Simulation summary

ordered In0.5Ga0.5Te in I222 / DFT (PBEsol) / longest distance from In to its first shell of neighbours: 3.461 Å
ordered Ga0.8Al0.2As0.8Sb0.2 in Imm2, -2.4% uniaxial strain parallel to [001] / GFN1-xTB (tight binding) / energy relative to the unstrained cell: 1.968 meV/atom / uniaxial stress, positive in tension: -1.042 GPa
TiAg in P4/nmm / DFT-LDA / density of states within about 0.2 eV of the Fermi level: 0.531 states/eV per atom / mean Fermi velocity: 4.402 10⁵ m/s
InAuSb2 in P-4m2 / DFT (PBEsol) / lattice constant a: 4.539 Å / lattice constant c: 6.114 Å / density: 7.321 g/cm³ / mean distance to the nearest neighbour: 2.693 Å
ordered Sn0.25Si0.75C in Cm / GFN1-xTB (tight binding) / bulk modulus: 191 GPa
rock-salt hafnium(III) nitride in Fm-3m / LAK / elastic constant C44: 125.4 GPa / Poisson's ratio (Hill average): 0.255 / longitudinal speed of sound in a polycrystal: 6.024 km/s / transverse speed of sound in a polycrystal: 3.457 km/s / elastic Debye temperature: 502.6 K [measured: C44 150 GPa (295 K, neutron scattering), Poisson's ratio 0.25 (cubic), Debye temperature 291 K (NaCl type, 298 K, diffraction, X-ray Debye-Waller factors)]
cubic aluminium arsenide / HSE06 hybrid DFT / calculated band gap: 2.09 eV [measured: band gap 2.16 eV]
InGaNAs in Pm, +0.5% uniaxial strain parallel to [010] / r²SCAN+rVV10 / density of states within about 0.2 eV of the Fermi level: 0.085 states/eV per atom
cubic potassium chlorostannate / HSE06@PBE / calculated band gap: 3.73 eV
NbWTe4, two-dimensional crystal, uniaxial Δa/a0 = +3%, with a the shortest lattice vector / DFT-LDA / uniaxial stress, positive in tension: 2.171 N/m
Si5C3 in P-43m, (001)-plane biaxial strain: -1.5% / PET-OMat-S (machine-learned potential) / volume: 12.4 Å³/atom
SrAgSeCl in P4/nmm / DFT (PBE) / hole mass (harmonic mean over directions): 0.656 m_e / shear modulus (Hill average): 15.54 GPa / Young's modulus (Hill average): 41.08 GPa / elastic constant C11: 68.54 GPa / elastic constant C12: 22.96 GPa
ordered PbS0.5Se0.5 in P4/nmm / HSE06 hybrid DFT / calculated band gap: 0.90 eV [measured: PbS0.5Se0.5 (alloy, Fm-3m): band gap 0.33 eV (300 K)]
Ni2PClBr2, two-dimensional crystal / DFT (PBE) / density of states within about 0.2 eV of the Fermi level: 0.366 states/eV per atom / spin polarisation near the Fermi level: 1.64 % / largest spin moment on one atom: 0.804 μB
rock-salt CdTe in Fm-3m, -1.5% biaxial strain in the (001) plane / r2SCAN meta-GGA / density: 7.203 g/cm³ / mean distance to the nearest neighbour: 2.997 Å / shortest distance from Te to its first shell of neighbours: 2.997 Å / longest distance from Te to its first shell of neighbours: 3.081 Å / strain normal to the (001) plane: 1.266 % [measured: unstrained CdTe (sphalerite, F-43m): density 5.8569 g/cm³ (298 K, X-ray density)]
CdHg5S6 in Pm, (001)-plane biaxial strain: -0.75% / DFT (PBE) / longest distance from Hg to its first shell of neighbours: 2.590 Å / strain normal to the (001) plane: 0.638 %
Ca3AsPO8 in R3m, +3% uniaxial strain along [11-20], other dimensions held / DFT (PBEsol) / electron effective mass: 0.50 m_e
KScHg2F8 in Cm / PET-MAD-S 1.6 (machine-learned potential) (remark: without LO-TO splitting) / highest zone-center phonon: 587 cm-1
ordered Ga0.25Al0.75As in Amm2, +3% uniaxial strain parallel to [100] / HSE06@PBE / calculated smallest direct gap: 1.612 eV [measured: unstrained Ga0.25Al0.75As (alloy, F-43m): smallest direct gap 2.42 eV (300 K, Schottky barrier photoresponse)]
Cs2TiWBr6 in P-3m1 / PET-MAD-S 1.6 (machine-learned potential) / bulk modulus: 20 GPa
CuIn2GeO6 in P-6m2, +3% biaxial strain in the (11-20) plane / DFT-LDA / lattice constant a: 3.442 Å / lattice constant c: 11.73 Å / density: 6.601 g/cm³ / mean distance to the nearest neighbour: 1.943 Å / shortest distance from In to its first shell of neighbours: 2.097 Å / longest distance from In to its first shell of neighbours: 2.466 Å
TiRuO4 in P-421m, +1% uniaxial strain along [001], other dimensions held / AM05 / density of states within about 0.4 eV of the Fermi level: 0.540 states/eV per atom
ordered W0.5Mo0.5S0.5Te1.5 in P3m1, [11-20], [0001] shear strain component = +3.6% / GW (G0W0@PBE) / calculated band gap: 0.78 eV
Sc2SeTe2, two-dimensional crystal, +1.2% in-plane uniaxial strain perpendicular to the shortest lattice vector / DFT (PBE) (remark: doubtful) / electron effective mass: 0.56 m_e
Mg2ZnO3 in P3m1, (0001)-plane biaxial strain: -2.4%, cell clamped out of plane / DFT (PBEsol) / calculated smallest direct gap: 2.018 eV
L11 NiCu in R-3m / DFT (PBEsol) / lowest optical phonon at the zone centre (negative if imaginary): 138.1 cm⁻¹
WNiSi4 in C2/m / PET-OMat-S (machine-learned potential) / shear modulus (Hill average): 59.80 GPa / Young's modulus (Hill average): 159.7 GPa / Poisson's ratio (Hill average): 0.336 / longitudinal speed of sound in a polycrystal: 5.949 km/s / transverse speed of sound in a polycrystal: 2.960 km/s / elastic Debye temperature: 406.5 K
Cu2H2OS in Pm, (001)-plane biaxial strain: -1.6% / optB88-vdW (remark: doubtful: it relaxed to a cell whose proportions differ from the given one's by over 8%) / volume: 11.3 Å³/atom
TiLuSc2O6 in R32 / SCAN / calculated band gap: 0.93 eV
CrFe2 in Fmmm, (001)-plane biaxial strain: +0.5% / SevenNet-l3i5 (machine-learned potential) (remark: doubtful: it relaxed to a cell whose proportions differ from the given one's by over 8%) / energy relative to the unstrained cell: 0.650 meV/atom / mean in-plane stress, positive in tension: 1.887 GPa
ordered Cd0.5Zn0.5Se in P-4m2 / HSE06@PBE / calculated band gap: 1.70 eV [measured: Cd0.5Zn0.5Se (alloy, F-43m): band gap 2.1 eV (experimental value quoted from Adachi's 2009 compilation)]
YScAlN3 in P3m1 / MACE-MPA-0 (machine-learned potential) / formation energy: -1.50 eV/atom